Simulation summary

[BEEF-vdW] ordered BaCu2Sn0.5Ge1.5 in No. 115, neutral antisite Cu on the Ge sublattice (4-fold site), calculated in a cell of 30 atoms: density of states within about 0.4 eV of the Fermi energy = 0.508 states/eV per atom
[HSE06] CsNa2H3 in Immm, (100) surface, 8.2 Å film: surface formation energy = 0.26 J m⁻²
[HSE06] Sr2ZnO3 in Immm, neutral Zn vacancy, 30-atom cell: mean outward displacement of first-shell atoms from the defect site = 0.202 Å, maximum atomic displacement in the host lattice = 0.256 Å
[r2SCAN] ordered Zn2.5Cd0.5BPO7 in No. 1: mean interatomic distance between cadmium and its 4 nearest neighbouring atoms = 2.264 Å
[HSE06] Ga7PAs6 in No. 8: theoretical largest spacing between adjacent energy levels near the Fermi level = 1.538 eV, theoretical HOMO-LUMO gap = 1.538 eV
[B1WC] ordered SnS1.6Se0.4 in No. 164: theoretical largest spacing between adjacent energy levels near the Fermi level = 1.689 eV, theoretical HOMO-LUMO gap = 1.689 eV [experiment: SnS1.6Se0.4 (alloy, P-3m1): band gap = 1.9 eV (300 K, piezoreflectance)]
[WC] RhPtCu4(1 0 1) surface in No. 123, 10.5 Å thick film (remark: doubtful: it includes the strain energy of another functional's geometry): surface formation energy = 2.06 J m⁻²
[r2SCAN+rVV10] W2TiMoSe8 in No. 25, neutral W self-interstitial, calculated in a cell of 24 atoms (remark: doubtful: the cells may differ in a second way, such as a distortion that only some of them made, so their differences needn't come from the stated change): maximum atomic displacement in the host lattice = 1.061 Å
[MVS] AgBC4P2N2 in No. 35: reciprocal of the direction-averaged inverse hole effective mass = 1.704 m₀
[r2SCAN+SOC] Pd6Au5Ag in P2/m, (001) surface, 20.6 Å film (remark: doubtful: it includes the strain energy of another functional's geometry): surface formation energy = 1.23 J m⁻²
[PBEsol] Co4Ni(0 1 0) surface in No. 71, 3.5 Å thick film: surface formation energy = 2.88 J m⁻²
[r2SCAN] Co2Pd3Ni3 in No. 8: lattice constant a = 10.96 Å, unit-cell parameter b = 2.642 Å, lattice parameter c = 8.721 Å
[TM] Bi3Sb3O3AsS5 in No. 8, far configuration: theoretical largest spacing between adjacent energy levels near the Fermi level = 0.203 eV, theoretical HOMO-LUMO gap = 0.000 eV
[HSE06] SrCuMnTe3 in No. 11: density of states within about 0.4 eV of the Fermi energy = 0.402 states/eV per atom, spin polarisation near the Fermi level = 70.95 %, maximum local spin moment = 4.493 μ_B
[evGW0@r2SCAN] Ba3SiO5 in I4/mcm, Sc substituting for Ba (10-fold site), 1 in 12: theoretical largest spacing between adjacent energy levels near the Fermi level = 2.978 eV, theoretical HOMO-LUMO gap = 2.218 eV
[r2SCAN+D3(BJ)] TaNb2O6(0 0 1) surface in No. 136, 8.7 Å thick film: surface formation energy = 1.48 J m⁻²
[PBEsol] Y2RhSi2(1 0 0) surface in No. 127, 9.7 Å thick film: work function = 3.41 eV
[WC] CuPt-ordered InP0.5As0.5(11-20) surface, 6.3 Å thick film (remark: doubtful: it includes the strain energy of another functional's geometry): surface formation energy = 0.66 J m⁻²
[PBEsol+DMFT] θ-MnN in No. 139: largest paramagnetic-state d-shell local moment at long times = 3.715 μ_B, maximum instantaneous local moment of a d shell = 3.891 μ_B
[r2SCAN+rVV10+SOC] Ti3MoAl2(10-10) surface in No. 164, 3.9 Å thick film: density of states within about 0.2 eV of the Fermi energy = 1.216 states/eV per atom
[r2SCAN] Ca6Mg2O(1 1 1) surface in No. 225, 11.7 Å thick film: work function = 3.41 eV
[LDA] Ca5MnP4 in Cm, neutral Mn-on-Ca antisite (site 3 of 5), 30-atom cell (remark: not the ground state; doubtful: the moment doesn't fit the electron count, so bands are partly filled on this k-mesh): total magnetic moment per cell = 19.01 μ_B, maximum local spin moment = 4.310 μ_B
[HSE06] hexagonal BaTiO3 in No. 194, Cu on the Ti site (site 1 of 2), 1 in every 6 substituted (remark: doubtful): theoretical largest spacing between adjacent energy levels near the Fermi level = 1.694 eV [experiment: undoped BaTiO3 (P4mm): band gap = 3.1 eV (single crystal)]
[HSE06] RaFAt in P4/nmm, O substituting for F, 1 in 8: lattice constant a = 4.870 Å, lattice parameter c = 8.422 Å, average of the 4 shortest interatomic distances from the doping site = 2.806 Å, volume change per atom = -0.203 %
[HSE06] CuAuSn in F-43m, (110) surface, 6.4 Å film: theoretical bandgap = 0.00 eV
[EAM (force field)] TiPdNiAu(1 0 0) surface in No. 119, 5.8 Å thick film: surface formation energy = 1.39 J m⁻²
[r2SCAN] Ta10Nb3 in P-1, neutral Nb vacancy (site 2 of 2), 26-atom cell, Ta-rich: E_form = 3.16 eV
[PBEsol] InAu7Ge2(1 0 0) surface in No. 139, 8.7 Å thick film: mean nearest-neighbor separation = 2.626 Å, slab thickness between the outermost nuclei = 8.771 Å, shortest interatomic contact = 2.502 Å
[HSE06] NbRhNi2 in Pmmn, Pd substituting for Rh, 1 in 8: substitution energy = 0.46 eV
[PET-OMat-S (machine-learned potential)] YAu3 in Pmmn: mean atomic volume = 20.2 Å^3/atom
[HISS] Hf3Ru3Ge2Si in P-62m: density of states within about 0.4 eV of the Fermi energy = 0.274 states/eV per atom
[HSE06] ordered Y2NBr1.5Cl1.5 in No. 8: theoretical bandgap = 2.99 eV